Task: estimate the mBJ result for Ga5InN6 (space group R3).
Answer: computed E_g^dir 2.514 eV

As measured, HfSe2 (P-3m1) has a smallest direct gap of 2.02 eV (1T, reflectivity).
Q: What does r2SCAN+D3(BJ) give for 1T-HfSe2?
A: The computed E_g^dir is 1.789 eV.

Q: What does DFT-PBE give for tetragonal Ruddlesden-Popper Sr3Hf2O7?
A: The m_e* is 0.51 m_0.

Q: What does PBE+D3(BJ) give for TiSnS4 (space group Cm, #8) (biaxial ε_∥ = -3%, (100) plane)?
A: The volume per atom is 20.0 A^3/atom.

Q: What does LAK give for cubic LaAlO3?
A: The lowest optical phonon frequency at Γ (imaginary shown as negative) is 168.2 cm^-1.

Q: What does DFT (LDA) give for β-MgCl2 (space group P-3m1)?
A: The directional harmonic mean hole mass ⟨1/m_h*⟩⁻¹ is 1.024 m_0.

Task: estimate the PET-OMAD-S (machine-learned potential) result for ZrSe2 (space group P42/nmc, #137).
Answer: volume per atom 23.3 A^3/atom

Experiment gives Nb (Im-3m) a longitudinal speed of sound of 5100 m/s, or 5.1 km/s (bcc, 293 K), a transverse speed of sound of 2.1 km/s (polycrystal, 293 K) and a Debye temperature of 275 K (low-temperature value).
Q: What does GFN1-xTB (tight binding) give for Nb?
A: The aggregate compressional wave velocity V_P is 4.254 km s⁻¹, the shear sound speed (polycrystalline) is 2.045 km s⁻¹ and the θ_D from elastic constants is 256.3 K.